DFT results

We ran r2SCAN+U on palladium dioxide [Pbcn, No. 60] and found that its volume per atom is 10.4 Å³ per atom. When AlSiCN [Pna21] is calculated with r2SCAN meta-GGA, the volume per atom is 10.4 Å³ per atom. When Ag₁₂Au₄SeTe₇ [R32, No. 155] is calculated with r2SCAN meta-GGA, the volume per atom is 23.5 Å³ per atom. When BaN₂Nb [P4/nmm, No. 129] is calculated with r2SCAN meta-GGA, the volume per atom is 17.4 Å³ per atom. When Au2GeMoO6 [P21/m] is calculated with r2SCAN meta-GGA, the volume per atom is 14.1 Å³ per atom. Experiment gives V4O7 (P-1) a volume of 10.04 Å³/atom (diffraction). When Magnéli phase tetravanadium heptoxide is calculated with r2SCAN+U, the volume per atom is 10.2 Å³ per atom. We ran r2SCAN meta-GGA on Ti4Cr2Sn2Ge3 [Ibam] and found that its volume per atom is 16.7 Å³ per atom. When CrInS₅Zn₂ [Pc, No. 7] is calculated with r2SCAN+rVV10, the volume per atom is 20.6 Å³ per atom. We ran r2SCAN meta-GGA on N₂Sc₂Ti [P2₁/m, No. 11] and found that its volume per atom is 13.0 Å³ per atom. When Sn5C [Pc] is calculated with r2SCAN meta-GGA, the volume per atom is 31.1 Å³ per atom. When KCo3Ru4O12 [P-1] (no spin) is calculated with r2SCAN meta-GGA, the volume per atom is 10.7 Å³ per atom. When Ru2VO6 [P21/c] is calculated with r2SCAN+U, the volume per atom is 10.2 Å³ per atom.